| compound | space group | system | lab value | method | remark | average volume per atom [Å3/atom] |
|---|---|---|---|---|---|---|
| Sn2Ge3Pb7 | P3m1, no. 156 | - | - | rSCAN | - | 35.7 |
| zinc-blende SnC | F-43m | - | - | DFT (PBE) | - | 16.4 |
| monoclinic In2Ge2O7 | - | +2.4% isotropic strain within the (010) plane | unstrained In2Ge2O7 (C2/m): volume 12.73 Å³/atom (300 K, diffraction) | DFT (PBE) | - | 13.7 |
| Si2CO6 | C222, no. 21 | - | - | MACE-MPA-0 (machine-learned potential) | - | 11.8 |
| In2AlGaO6 | R3, no. 146 | +2.4% isotropic strain within the (0001) plane | - | PET-OMAD-S+D3(BJ) (machine-learned potential) | - | 11.0 |
| pilsenite (Bi4Te3) | R-3m, no. 166 | +1.5% isotropic strain within the (0001) plane | unstrained Bi4Te3 (R-3m): volume 34.22 Å³/atom (diffraction) | DFT-LDA | - | 33.5 |
| Cs2PNO6 | Pm | +1% biaxial strain in the (100) plane | - | PET-MAD-S 1.6 (machine-learned potential) | doubtful: it relaxed to a cell whose proportions differ from the given one's by over 8% | 21.8 |
| Si3C2Ge | P3m1, no. 156 | - | - | GFN1-xTB (tight binding) | doubtful: it relaxed to a cell whose proportions differ from the given one's by over 8% | 14.5 |
| Na6S5O | P31m, no. 157 | - | - | DFT (PBEsol) | - | 20.8 |
| In2AlBC2 | P-6m2, no. 187 | at p = 2 GPa | - | DFT (PBE) | - | 14.7 |
| InSc3N4 | P-6m2, no. 187 | - | - | DFT (r2SCAN) | - | 13.7 |
| Mo | Im-3m | - | volume 15.59 Å³/atom (diffraction) | DFT (r2SCAN) | - | 15.7 |
| CsCl-type TiAl | - | - | - | PET-OMAD-S (machine-learned potential) | - | 15.6 |
| Pb3Bi2 | P-3m1, no. 164 | - | - | DFT (PBE) | - | 36.6 |
| Ba2SnTiO6 | P4/mmm | - | - | MS2 | - | 13.4 |
| Li2Pt | P6/mmm, no. 191 | - | volume 13.52 Å³/atom (diffraction) | PET-OMat-S (machine-learned potential) | - | 13.5 |
| SnZrGe2Se8 | Pmm2, no. 25 | at p = 8 GPa | - | PBE+D3(BJ) | - | 20.7 |
| PbSi4CGe4 | Imm2, no. 44 | +1% isotropic strain within the (001) plane | - | DFT-LDA | - | 19.8 |
| In2GaBSb4 | R3m, no. 160 | - | - | PET-OMat-S (machine-learned potential) | - | 30.2 |
| Sn2GeSi5 | P3m1, no. 156 | - | - | DFT (PBEsol) | - | 23.6 |
| V2WMoTe8 | P-6m2, no. 187 | - | - | rev-vdW-DF2 | - | 25.2 |
| InScN2 | P3m1 | - | - | PET-OMAD-S (machine-learned potential) | - | 14.8 |
| B2 NiMn | Pm-3m | at 15 GPa | NiMn (Pm-3m) at ambient pressure: volume 13.23 Å³/atom (diffraction) | MEAM (force field) | - | 10.8 |
| bcc Na | - | - | volume 37.98 Å³/atom (78 K, diffraction) | DFT (PBE) | - | 36.9 |